With revPBE, we obtain for CsCl-type RuSi [Pm-3m] (on the lattice of RuAl) an electronic density of states near the Fermi level (within about 0.2 eV) of 0.158 states/eV per atom.

With vdW-DF, we obtain for Be4ReGa [F-43m] (+3% [111] uniaxial strain, lateral dimensions fixed) an electronic density of states near the Fermi level (within about 0.2 eV) of 0.531 states/eV per atom.

With DFT-LDA, we obtain for SnCdSeTe [P4/mmm] (on the lattice of SnGeSeTe) an electronic density of states near the Fermi level (within about 0.2 eV) of 0.225 states/eV per atom and a mean carrier speed at the Fermi energy of 7.211 10⁵ m/s.

With r²SCAN+rVV10, we obtain for NbTa2Si6 [C222] an electronic density of states near the Fermi level (within about 0.2 eV) of 0.346 states/eV per atom.

With r2SCAN meta-GGA, we obtain for Co [Fm-3m] an electronic density of states near the Fermi level (within about 0.2 eV) of 0.649 states/eV per atom, a mean carrier speed at the Fermi energy of 5.396 10⁵ m/s, a near-E_F spin polarization of -60.70 % and a largest local spin magnetic moment μ_spin of 1.907 μB. Experimentally, Co (cubic close-packed (fcc), nanocrystalline, Fm-3m) has an ordered moment of 1.8 μB (film, 21.6 nm, for Co, 300 K, SQUID magnetometry).

With LAK, we obtain for WMoO5 [Amm2] (-1.5% equibiaxial strain in (100)) an electronic density of states near the Fermi level (within about 0.2 eV) of 0.289 states/eV per atom.

Calculations on CaZn2PSb [Pmmm] with DFT (PBEsol) yield an electronic density of states near the Fermi level (within about 0.2 eV) of 0.196 states/eV per atom.

With DFT (PBEsol), we obtain for TiNbRu2 [P4/mmm] an electronic density of states near the Fermi level (within about 0.2 eV) of 0.753 states/eV per atom and a mean carrier speed at the Fermi energy of 3.534 10⁵ m/s.

With DFT (PBE), we obtain for CuTiS2 [P-3m1] an electronic density of states near the Fermi level (within about 0.2 eV) of 0.650 states/eV per atom and a mean carrier speed at the Fermi energy of 3.192 10⁵ m/s.

Calculations on SrPb3 [Pm-3m] (+2% biaxial strain in the (111) plane) with SCAN yield an electronic density of states near the Fermi level (within about 0.2 eV) of 0.338 states/eV per atom, an energy relative to the unstrained structure of 5.932 meV per atom and a mean in-plane stress σ_∥ (positive = tensile) of 1.420 GPa.

Calculations on Si5C3 [Cm] (+0.75% shear strain between [001] and [010]) with optB88-vdW yield an electronic density of states near the Fermi level (within about 0.2 eV) of 0.100 states/eV per atom, an energy relative to the unstrained structure of 0.285 meV per atom and a shear stress of 0.965 GPa.

With r2SCAN meta-GGA, we obtain for Ba2FeNbO6 [P4/mmm] (remark: not the ground state) an electronic density of states near the Fermi level (within about 0.2 eV) of 0.144 states/eV per atom, a near-E_F spin polarization of -51.25 % and a largest local spin magnetic moment μ_spin of 3.996 μB.